{"compound": "LiInSi2O6 pyroxene", "method": "r²SCAN", "volume [Å³/atom]": 11.3, "experimental value": "volume = 11.19 Å³/atom (diffraction)"}
{"compound": "MgZn7", "space_group": "P-6m2", "method": "r²SCAN", "volume [Å³/atom]": 14.8}
{"compound": "LaThBeSi3", "space_group": "Imm2", "method": "r2SCAN+rVV10", "volume [Å³/atom]": 20.1}
{"compound": "ZnNH (zinc imide)", "space_group": "Pca21", "method": "rev-vdW-DF2", "volume [Å³/atom]": 11.0}